Calculated properties

crystal  space group  case  lab value  theory  result
BiFeO3  R3c  no spin  BiFeO3 (R3c): a = 5.578, c = 13.865 Å (powder XRD), density = 8.31 g/cm³ (polycrystal, pycnometer)  DFT-PBEsol  lattice parameter a 5.424 Å; c 12.88 Å; ρ 9.498 g cm⁻³; avg. NN distance r_NN 2.013 Å
Li₃PS₂Se₂  #42  -3% uniaxial strain along [001]  -  DFT-PBE  lattice parameter a 9.018 Å; b-axis length 9.296 Å; c 8.207 Å; ρ 2.644 g cm⁻³; avg. NN distance r_NN 2.271 Å; shortest P–X distance (X in the first shell) 2.070 Å
Pt₃Se₄Te₂  #164  -  -  rev-vdW-DF2  lattice parameter a 3.888 Å; c 15.20 Å; ρ 9.654 g cm⁻³; avg. NN distance r_NN 2.596 Å
Mg3SeTe2  P3m1  -0.5% biaxial strain in the (0001) plane  -  DFT-PBEsol  lattice parameter a 4.409 Å; c 10.93 Å; ρ 3.674 g cm⁻³; avg. NN distance r_NN 2.672 Å; shortest Mg–X distance (X in the first shell) 2.569 Å; maximum first-shell bond length around magnesium 2.784 Å
Ni2GeSi  P21  -1.6% biaxial strain in the (001) plane  -  DFT-PBEsol  lattice parameter a 4.513 Å; b-axis length 4.453 Å; c 4.722 Å; ρ 7.637 g cm⁻³; avg. NN distance r_NN 2.348 Å; shortest Ni–X distance (X in the first shell) 2.323 Å
HfWTi₃C₅  #160  +3% uniaxial strain along [0001]  -  DFT-PBEsol  lattice parameter a 3.066 Å; c 39.00 Å; ρ 8.881 g cm⁻³; avg. NN distance r_NN 2.182 Å; shortest C–X distance (X in the first shell) 2.167 Å; maximum first-shell bond length around carbon 2.288 Å
AsNbO4  Pna21  +2.4% uniaxial strain along [001]  -  DFT-PBEsol  lattice parameter a 5.432 Å; b-axis length 4.873 Å; c 12.10 Å; ρ 4.808 g cm⁻³; avg. NN distance r_NN 1.859 Å; shortest Nb–X distance (X in the first shell) 1.849 Å
rock-salt TbAs  -  -  a = 5.824 Å (NaCl type)  DFT-PBEsol  lattice parameter a 5.759 Å; ρ 8.130 g cm⁻³; avg. NN distance r_NN 2.880 Å; shortest As–X distance (X in the first shell) 2.880 Å; maximum first-shell bond length around arsenic 2.880 Å
La2RuAlO6  I4/m  +1.5% biaxial strain in the (001) plane  -  DFT-PBEsol  lattice parameter a 5.494 Å; c 7.722 Å; ρ 7.151 g cm⁻³; avg. NN distance r_NN 2.019 Å; shortest Ru–X distance (X in the first shell) 1.998 Å; maximum first-shell bond length around ruthenium 2.051 Å
Mn2STe  R-3m  -  -  DFT-PBEsol  lattice parameter a 3.716 Å; c 18.04 Å; ρ 6.223 g cm⁻³; avg. NN distance r_NN 2.530 Å; shortest Te–X distance (X in the first shell) 2.856 Å; maximum first-shell bond length around tellurium 2.856 Å
Be2Ir4GaAl  R-3m  +1.6% biaxial strain in the (0001) plane  -  DFT-r2SCAN  lattice parameter a 4.184 Å; c 19.93 Å; ρ 14.57 g cm⁻³; avg. NN distance r_NN 2.469 Å; shortest Al–X distance (X in the first shell) 2.499 Å; maximum first-shell bond length around aluminum 2.550 Å
Ta₂W₂CN₃  #44  -  -  DFT-r2SCAN  lattice parameter a 2.932 Å; b-axis length 11.44 Å; c 5.057 Å; ρ 15.34 g cm⁻³; avg. NN distance r_NN 2.196 Å; shortest C–X distance (X in the first shell) 2.182 Å
Cu2ZnSiS4  Pmn21  -2.4% biaxial strain in the (001) plane  Cu2ZnSiS4 (Pmn21): a = 7.437, b = 6.4, c = 6.139 Å (single crystal, 296 K, single-crystal X-ray diffraction, on the paper's own axes); unstrained Cu2ZnSiS4 (orthorhombic, Pmn21): density = 3.964 g/cm³ (calculated from X-ray cell)  DFT-PBEsol  lattice parameter a 7.109 Å; b-axis length 6.220 Å; c 6.188 Å; ρ 4.234 g cm⁻³; avg. NN distance r_NN 2.181 Å; shortest S–X distance (X in the first shell) 2.128 Å
MnO  R-3m  -  a = 4.45 Å (NaCl type, rhombohedrally distorted); MnO (manganosite, Fm-3m): density = 5.365 g/cm³ (from cell volume)  DFT-PBE  lattice parameter a 3.183 Å; c 7.443 Å; ρ 5.412 g cm⁻³; avg. NN distance r_NN 2.217 Å
ε1-Cu₃Ge  #59  -  a = 4.2 Å (on the paper's own axes)  DFT-PBEsol  lattice parameter a 4.163 Å; b-axis length 5.221 Å; c 4.508 Å; ρ 8.922 g cm⁻³; avg. NN distance r_NN 2.560 Å; shortest Ge–X distance (X in the first shell) 2.561 Å
Ba₂BiTaS₆  #148  -  -  DFT-PBE  lattice parameter a 7.373 Å; c 17.03 Å; ρ 5.326 g cm⁻³; avg. NN distance r_NN 2.626 Å
Al₄NP₂As  #38  at 8 GPa  -  DFT-PBEsol  lattice parameter a 3.570 Å; b-axis length 7.324 Å; c 10.23 Å; ρ 3.213 g cm⁻³; avg. NN distance r_NN 2.108 Å; average distance from the Al site to the atoms in its nearest-neighbour shell 2.179 Å
NaYPd₁₀  #191  +0.8% uniaxial strain along [0001]  -  DFT-PBEsol  lattice parameter a 5.199 Å; c 8.855 Å; ρ 9.422 g cm⁻³; avg. NN distance r_NN 2.692 Å; shortest Na–X distance (X in the first shell) 3.002 Å; maximum first-shell bond length around sodium 3.002 Å
Cu₂MnGeO₄  #7  -  -  PBE+U  lattice parameter a 5.259 Å; b-axis length 5.789 Å; c 9.055 Å; conventional-cell β 124.7 °
ordered W₀.₅Mo₀.₅O₃  #123  -  -  DFT-PBEsol  lattice parameter a 3.800 Å; c 7.598 Å; ρ 5.689 g cm⁻³; avg. NN distance r_NN 1.898 Å; shortest O–X distance (X in the first shell) 1.895 Å; maximum first-shell bond length around oxygen 1.905 Å
ordered In₀.₅Ga₀.₅Bi  #160  +0.8% biaxial strain in the (0001) plane  -  DFT (LDA)  lattice parameter a 4.601 Å; c 22.32 Å; ρ 7.335 g cm⁻³; avg. NN distance r_NN 2.764 Å; shortest In–X distance (X in the first shell) 2.853 Å; maximum first-shell bond length around indium 2.880 Å
SiO₂  #63  -  SiO2 (hexagonal quartz-like): density = 2.65 g/cm³  DFT-r2SCAN  lattice parameter a 9.591 Å; b-axis length 10.35 Å; c 8.997 Å; ρ 1.788 g cm⁻³; avg. NN distance r_NN 1.604 Å; shortest O–X distance (X in the first shell) 1.598 Å
Ir2PtCoSi4  Pm  -  -  DFT-PBEsol  lattice parameter a 5.375 Å; b-axis length 3.350 Å; c 6.083 Å; ρ 11.38 g cm⁻³; avg. NN distance r_NN 2.355 Å; conventional-cell β 90.08 °
ThVB₄  #65  -  -  DFT-r2SCAN  lattice parameter a 7.462 Å; b-axis length 9.594 Å; c 3.672 Å; ρ 8.243 g cm⁻³; avg. NN distance r_NN 2.028 Å